Relaxed structures from a DFT study of interstitial Si in CeO2 (Fm-3m)

They can include metastable forms and reference structures, such as a clean host or a free molecule. Learned potentials proposed many of the starting structures, and made any amorphous part.

A periodic cell (Ce20O40Si, charge +2), relaxed in DD-RSH-CAM with forces of up to 0.13 eV/Å left:
61
Lattice="-2.7188 5.4377 8.1565 8.1565 5.4377 2.7188 -8.1565 5.4377 -2.7188" pbc="T T T"
O -6.406 4.618 -1.64
O -3.96 3.954 -1.279
Ce -2.73 2.728 -0.019
Ce -0.077 5.491 0.024
Ce -2.763 8.159 0.05
Ce -5.376 5.301 0.43
O 1.372 4.368 1.303
O 1.304 1.643 1.397
O -1.346 4.008 1.357
O -6.804 6.683 1.413
O -4.133 6.769 1.408
O 1.327 7.163 1.397
O -4.166 9.618 1.417
O -4.026 4.083 1.467
O -1.339 6.663 1.528
O -1.343 9.409 1.496
Ce -0.102 2.763 2.728
Ce 7.808 5.343 2.66
Ce 2.719 5.517 2.745
Ce -5.478 8.172 2.703
Ce -2.747 10.888 2.711
Ce -2.703 5.41 2.81
Ce -0.123 8.052 2.855
O -4.093 6.776 4.045
O -9.523 9.312 3.966
O 1.347 9.392 4.035
O 1.301 3.965 4.078
O -1.365 4.151 4.05
O 1.296 6.658 4.085
O 6.667 6.765 4.132
O 4.009 6.858 4.061
O -4.125 9.454 4.102
O -6.806 9.63 4.107
O -1.427 9.598 4.117
O -4.017 12.145 4.083
O -1.337 12.329 4.092
O -1.388 6.851 4.3
Ce 0.047 5.336 5.412
Ce -2.833 8.253 5.39
Ce -5.366 10.845 5.422
Ce -0.087 10.955 5.392
Ce 2.746 8.062 5.503
Ce -2.75 13.596 5.46
Si -8.653 11.492 5.999
O -7.199 11.94 6.534
O -4.096 6.908 6.709
O 1.349 9.72 6.741
O 1.522 6.954 6.774
O -1.385 9.416 6.754
O 4.077 9.466 6.795
O -4.034 9.592 6.789
O -1.382 12.095 6.831
O -4.155 12.224 6.787
O 1.339 12.376 6.783
O -0.931 6.455 7.23
Ce 0.062 8.63 8.074
Ce 2.736 10.948 8.1
Ce 0.029 13.561 8.134
O 3.967 9.524 9.375
O 1.307 9.542 9.476
O 1.336 12.163 9.489

A periodic cell (Ce20O40Si, charge +2), relaxed in HSE06:
61
Lattice="-2.7188 5.4377 8.1565 8.1565 5.4377 2.7188 -8.1565 5.4377 -2.7188" pbc="T T T"
O -6.411 4.601 -1.655
O -3.954 3.969 -1.26
O -6.866 7.064 -1.322
Ce -2.731 2.726 -0.014
Ce -0.075 5.495 0.026
Ce -2.763 8.155 0.054
Ce -5.373 5.305 0.423
O 1.359 4.35 1.318
O -1.356 4.041 1.357
O -6.798 6.709 1.402
O -4.118 6.749 1.402
O 1.33 7.134 1.395
O -4.16 9.589 1.414
O -4.047 4.05 1.48
O -1.348 6.692 1.526
O -1.347 9.421 1.476
Ce -0.092 2.768 2.725
Ce 7.81 5.345 2.662
Ce 2.709 5.514 2.749
Ce -5.469 8.178 2.709
Ce -2.749 10.886 2.716
Ce -2.703 5.412 2.809
Ce -0.119 8.062 2.843
O -1.36 4.126 4.049
O -4.094 6.806 4.044
O -9.527 9.325 3.966
O 1.331 9.418 4.034
O 1.313 3.991 4.078
O 1.292 6.686 4.084
O 4.003 6.823 4.068
O 6.661 6.791 4.12
O -4.118 9.482 4.092
O -6.81 9.616 4.121
O -1.424 9.57 4.112
O -4.014 12.172 4.094
O -1.336 12.301 4.088
O -1.392 6.825 4.298
Ce 0.047 5.344 5.412
Ce -2.818 8.241 5.392
Ce -5.365 10.843 5.428
Ce -0.078 10.953 5.388
Ce 2.733 8.068 5.507
Ce -2.744 13.596 5.462
Si -8.648 11.486 5.985
O -7.195 11.955 6.534
O -4.083 6.89 6.71
O 1.356 9.706 6.738
O 1.517 6.94 6.767
O -1.38 9.44 6.756
O 4.082 9.499 6.804
O -4.031 9.57 6.781
O -1.382 12.114 6.83
O -4.162 12.201 6.809
O 1.342 12.353 6.772
O -0.949 6.47 7.215
Ce 0.054 8.635 8.083
Ce 2.745 10.946 8.101
Ce 0.031 13.552 8.129
O 3.963 9.515 9.393
O 1.307 9.538 9.487
O 1.338 12.176 9.482
